Computed values

[PBEsol] Ba4S3O [Pm-3m, no. 221]: ρ = 4.654 g/cc, mean nearest-neighbour distance = 3.090 Å, lattice parameter a = 6.180 Å, mean bond length at the S site for 6-fold coordination = 3.090 Å, mean bond length at the O site for 6-fold coordination = 3.090 Å
[PBEsol] rock-salt hafnium(IV) carbide: ρ = 12.95 g/cc, mean nearest-neighbour distance = 2.303 Å, lattice parameter a = 4.605 Å, average of the 6 shortest interatomic distances from the Hf site = 2.303 Å [lab value: density = 12.67 g/cm³ (NaCl type, X-ray density), a = 4.65 Å (fcc)]
[PBEsol] NiTiSi [F-43m, no. 216], -1.2% uniaxial strain along [001]: ρ = 5.359 g/cc, mean nearest-neighbour distance = 2.384 Å, d_min(Ni–first shell) = 2.384 Å, maximum distance from Ni to its first-shell neighbors = 2.384 Å, mean transverse strain ε_trans = 0.341 %
[r2SCAN] Pd2CaSi2 [I4/mmm, no. 139]: ρ = 5.900 g/cc, mean nearest-neighbour distance = 2.576 Å, lattice parameter a = 4.195 Å, c-axis lattice parameter = 9.886 Å, average of the 5 shortest interatomic distances from the Si site = 2.442 Å [lab value: a = 4.22, c = 9.77 Å]
[PBEsol] inverse perovskite Sr3NSb: ρ = 4.867 g/cc, mean nearest-neighbour distance = 2.784 Å, lattice parameter a = 5.143 Å, mean bond length at the Sr site for 2-fold coordination = 2.571 Å [lab value: a = 5.173 Å (Guinier powder XRD)]
[PBEsol] InGaP2 [P3m1]: ρ = 4.510 g/cc, mean nearest-neighbour distance = 2.406 Å, lattice parameter a = 3.986 Å, c-axis lattice parameter = 6.595 Å, average of the 4 shortest interatomic distances from the Ga site = 2.401 Å
[PBEsol] SnCd3Se4 [P4/mmm, no. 123]: ρ = 6.883 g/cc, mean nearest-neighbour distance = 2.806 Å, lattice parameter a = 4.047 Å, c-axis lattice parameter = 11.37 Å, average of the 6 shortest interatomic distances from the Se site = 2.855 Å
[PBEsol] B1 strontium monotelluride: ρ = 4.938 g/cc, mean nearest-neighbour distance = 3.308 Å, lattice parameter a = 6.615 Å, average of the 6 shortest interatomic distances from the Sr site = 3.308 Å [lab value: density = 4.83 g/cm³ (rock-salt), a = 6.66 Å (NaCl type, 298 K)]
[PBEsol] TlLiSe2 [I-42d, no. 122]: ρ = 5.725 g/cc, mean nearest-neighbour distance = 2.558 Å, lattice parameter a = 5.967 Å, c-axis lattice parameter = 12.03 Å, average of the 4 shortest interatomic distances from the Li site = 2.523 Å
[PBEsol] WVSi [F-43m, no. 216]: ρ = 8.736 g/cc, mean nearest-neighbour distance = 2.532 Å, lattice parameter a = 5.847 Å, average of the 8 shortest interatomic distances from the W site = 2.532 Å
[PBEsol] ordered Mo0.75W0.25 [Fm-3m, no. 225]: ρ = 12.68 g/cc, mean nearest-neighbour distance = 2.717 Å, lattice parameter a = 6.274 Å, mean bond length at the Mo site for 8-fold coordination = 2.717 Å, mean bond length at the W site for 8-fold coordination = 2.717 Å
[PBEsol] B4AsN3 [P-43m, no. 215]: ρ = 4.329 g/cc, mean nearest-neighbour distance = 1.687 Å, lattice parameter a = 3.946 Å, mean bond length at the N site for 4-fold coordination = 1.660 Å, mean bond length at the As site for 4-fold coordination = 1.876 Å
[PBEsol] Cu2Ga [I4/mmm, no. 139]: ρ = 8.771 g/cc, mean nearest-neighbour distance = 2.529 Å, lattice parameter a = 3.046 Å, c-axis lattice parameter = 8.035 Å, average of the 10 shortest interatomic distances from the Ga site = 2.567 Å
[PBEsol] YLuP2O8 [I-4m2]: ρ = 5.389 g/cc, mean nearest-neighbour distance = 1.669 Å, lattice parameter a = 6.840 Å, c-axis lattice parameter = 5.979 Å, mean bond length at the Lu site for 8-fold coordination = 2.307 Å, mean bond length at the Y site for 8-fold coordination = 2.320 Å
[PBEsol] La3Ca [Pm-3m, no. 221]: ρ = 5.362 g/cc, mean nearest-neighbour distance = 3.684 Å, lattice parameter a = 5.211 Å, mean bond length at the Ca site for 12-fold coordination = 3.684 Å, mean bond length at the La site for 12-fold coordination = 3.684 Å
[PBEsol] C15 Ru2La: ρ = 10.32 g/cc, mean nearest-neighbour distance = 2.841 Å, lattice parameter a = 7.599 Å, average of the 6 shortest interatomic distances from the Ru site = 2.687 Å [lab value: a = 7.702 Å (cubic Laves phase, MgCu2 type)]
[PBEsol] MgIn2S4 [Fd-3m]: ρ = 4.079 g/cc, mean nearest-neighbour distance = 2.507 Å, lattice parameter a = 10.76 Å, average of the 4 shortest interatomic distances from the Mg site = 2.464 Å [lab value: density = 4.132 g/cm³ (spinel, X-ray density), a = 10.708 Å (spinel)]
[PBEsol] beryllium dichloride [P3121, no. 152]: ρ = 2.159 g/cc, mean nearest-neighbour distance = 2.025 Å, lattice parameter a = 5.714 Å, c-axis lattice parameter = 6.522 Å, average of the 2 shortest interatomic distances from the Cl site = 2.031 Å [lab value: BeCl2 (phase not stated): density = 1.9 g/cm³ (298 K)]
[PBEsol] zinc-blende ZnSe [F-43m], +1% biaxial strain in the (001) plane: ρ = 5.330 g/cc, mean nearest-neighbour distance = 2.445 Å, d_min(Zn–first shell) = 2.445 Å, maximum distance from Zn to its first-shell neighbors = 2.445 Å, ε_⊥ (normal to the (001) plane) = -1.187 % [lab value: unstrained ZnSe (F-43m): density = 5.266 g/cm³]
[PBEsol] Pd2BC2 [I4/mmm, no. 139]: ρ = 8.089 g/cc, mean nearest-neighbour distance = 1.714 Å, lattice parameter a = 3.158 Å, c-axis lattice parameter = 10.20 Å, average of the 5 shortest interatomic distances from the Pd site = 2.212 Å
[PBEsol] B2AlN3 [Imm2, no. 44]: ρ = 3.461 g/cc, mean nearest-neighbour distance = 1.614 Å, lattice parameter a = 2.716 Å, b-axis length = 8.175 Å, c-axis lattice parameter = 3.916 Å, average of the 4 shortest interatomic distances from the B site = 1.602 Å
[PBEsol] ordered Al0.75In0.25 [Pm-3m, no. 221]: ρ = 4.359 g/cc, mean nearest-neighbour distance = 2.976 Å, lattice parameter a = 4.209 Å, mean bond length at the Al site for 12-fold coordination = 2.976 Å, mean bond length at the In site for 12-fold coordination = 2.976 Å
[PBEsol] Al3InN2As2 [P-4m2, no. 115]: ρ = 4.724 g/cc, mean nearest-neighbour distance = 2.163 Å, lattice parameter a = 3.685 Å, c-axis lattice parameter = 9.674 Å, average of the 4 shortest interatomic distances from the N site = 2.005 Å
[PBEsol] hexagonal cadmium(II) telluride: ρ = 5.799 g/cc, mean nearest-neighbour distance = 2.814 Å, lattice parameter a = 4.591 Å, c-axis lattice parameter = 7.529 Å, closest interatomic contact involving cadmium = 2.814 Å [lab value: density = 5.9 g/cm³ (wurtzite, 300 K), a = 4.57, c = 7.47 Å (wurtzite, 298 K)]
[PBEsol] purple plague (gold dialuminide), +1.6% biaxial strain in the (110) plane: ρ = 7.589 g/cc, mean nearest-neighbour distance = 2.605 Å, d_min(Au–first shell) = 2.605 Å, maximum distance from Au to its first-shell neighbors = 2.621 Å, ε_⊥ (normal to the (110) plane) = -1.655 % [lab value: unstrained AuAl2 (C1, Fm-3m): density = 7.5 g/cm³]
[PBEsol] SbAuPdSn [P3m1, no. 156]: ρ = 10.59 g/cc, mean nearest-neighbour distance = 2.752 Å, lattice parameter a = 4.216 Å, c-axis lattice parameter = 5.541 Å, average of the 6 shortest interatomic distances from the Sb site = 2.804 Å
[PBEsol] cadmium difluoride [P42/mnm, no. 136]: ρ = 5.486 g/cc, mean nearest-neighbour distance = 2.214 Å, lattice parameter a = 5.101 Å, c-axis lattice parameter = 3.499 Å, average of the 6 shortest interatomic distances from the Cd site = 2.229 Å [lab value: CdF2 (Fm-3m): density = 6.382 g/cm³ (293 K, given as specific gravity)]
[PBEsol] MgBNi3 [Pm-3m, no. 221]: ρ = 6.286 g/cc, mean nearest-neighbour distance = 2.069 Å, lattice parameter a = 3.821 Å, average of the 6 shortest interatomic distances from the B site = 1.911 Å
[PBEsol] cubic antiperovskite PbCa3O: ρ = 5.147 g/cc, mean nearest-neighbour distance = 2.600 Å, lattice parameter a = 4.803 Å, average of the 2 shortest interatomic distances from the Ca site = 2.402 Å [lab value: a = 4.847 Å (antiperovskite)]
[PBEsol] Al2GaPN2 [P3m1, no. 156]: ρ = 3.713 g/cc, mean nearest-neighbour distance = 1.991 Å, lattice parameter a = 3.335 Å, c-axis lattice parameter = 8.478 Å, average of the 4 shortest interatomic distances from the N site = 1.988 Å
[r2SCAN] Hf2CuAl [Fm-3m]: ρ = 10.52 g/cc, mean nearest-neighbour distance = 2.841 Å, lattice parameter a = 6.562 Å, average of the 12 shortest interatomic distances from the Hf site = 2.988 Å
[PBEsol] SnPbSe2 [R-3m, no. 166]: ρ = 7.341 g/cc, mean nearest-neighbour distance = 2.997 Å, lattice parameter a = 4.260 Å, c-axis lattice parameter = 20.89 Å, average of the 6 shortest interatomic distances from the Sn site = 2.981 Å